We ran GLLB-SC on Cs2AuBi (Cmcm) (-3% biaxial strain in the (100) plane) and found that its calculated Eg (direct) is 2.332 eV.
When AlInPSb (Pmc2_1, no. 26) is calculated with HSE, the calculated Eg (direct) is 1.061 eV.
We ran rev-vdW-DF2 on GeI3 (R-3, no. 148) and found that its calculated Eg (direct) is 1.643 eV.
We ran B1WC on Na2SSe3Ta2 (P3m1, no. 156) (-2% isotropic strain within the (0001) plane) (remark: doubtful: the k-points may have missed a band edge, or a crossing of bands) and found that its calculated Eg (direct) is 1.981 eV.
We ran DD-RSH-CAM on K2O4PTl (Imm2, no. 44) (+1.5% biaxial (001) strain at constant perpendicular cell length) and found that its calculated Eg (direct) is 6.797 eV.
We ran HSE on AlBGa4P4Sb2 (Cm, no. 8) (cell parameters taken from Ga4AlBAs4Sb2) and found that its calculated Eg (direct) is 1.187 eV and its hole eff. mass (directional harmonic avg.) is 0.178 m0.
We ran r²SCAN on BaHLi2P (Cmcm, no. 63) and found that its calculated Eg (direct) is 1.595 eV.
When montroydite (mercuric oxide) (-2.4% strain applied along the [010] axis) is calculated with HSE06+D3(BJ), the calculated Eg (direct) is 2.575 eV and the median optical transition energy is 6.810 eV.
We ran HSE on silver thiophosphate (I-42m, no. 121) (-3% biaxial (001) strain at constant perpendicular cell length) and found that its calculated Eg (direct) is 2.693 eV, its E_strained − E_unstrained is 15.77 meV atom⁻¹ and its mean biaxial stress (tension positive) is -4.023 GPa. When unstrained Ag3PS4 (Pmn21) is measured, the band gap is 2.43 eV (powder, diffuse reflectance).
When Au2Bi2O4Se2Zr (I4/mmm, no. 139) is calculated with rev-vdW-DF2, the calculated Eg (direct) is 0.544 eV.
We ran DFT-LDA on Ag2GeO4Pb (I222, no. 23) and found that its calculated Eg (direct) is 1.130 eV.
When indium selenide bromide (P6_3mc, no. 186) is calculated with HSE06+D3, the calculated Eg (direct) is 2.613 eV.
When C16H30Si2 (P-1, no. 2) is calculated with TASK, the calculated Eg (direct) is 4.351 eV.
When barium nickelate (P6_3mc, no. 186) is calculated with HISS (remark: doubtful), the calculated Eg (direct) is 4.055 eV.
When C4H10N2S4 (P21/c) (+3% shear strain between [010] and [001]) is calculated with DD-RSH-CAM, the calculated Eg (direct) is 2.814 eV.
When Ag2CO3 (P21/m) (+1.5% uniaxial strain along [100]) is calculated with GGA-PBEsol, the calculated Eg (direct) is 1.174 eV.
We ran HSE on MgPb2S4Sn (Pmm2, no. 25) (cell parameters taken from Pb2CdSnS4) and found that its calculated Eg (direct) is 0.232 eV.
When Be2CdSe5Zn2 (I-4m2, no. 119) is calculated with r2SCAN0, the calculated Eg (direct) is 3.561 eV.
We ran HSE on LaScAg2Cd2Sb4 (P3m1) and found that its calculated Eg (direct) is 0.920 eV.
When S6Sn2Ti (P-31m, no. 162) is calculated with HSE, the calculated Eg (direct) is 1.201 eV.
We ran GGA-PBEsol on thallium lead iodide (Cmcm, no. 63) and found that its calculated Eg (direct) is 1.951 eV. Experiment gives it a band gap of 2.23 eV (powder, 295 K, diffuse reflectance).
When GaAl3P2As2 (Amm2) (-2.4% biaxial strain in the (010) plane) is calculated with HISS, the calculated Eg (direct) is 2.046 eV.
When Fe2N3NaSr2 (Cc, no. 9) (cell parameters taken from NaBa2Fe2N3) is calculated with r²SCAN, the calculated Eg (direct) is 1.021 eV.
When O6RaSb2 (P-31m, no. 162) is calculated with MGGAC, the calculated Eg (direct) is 4.181 eV.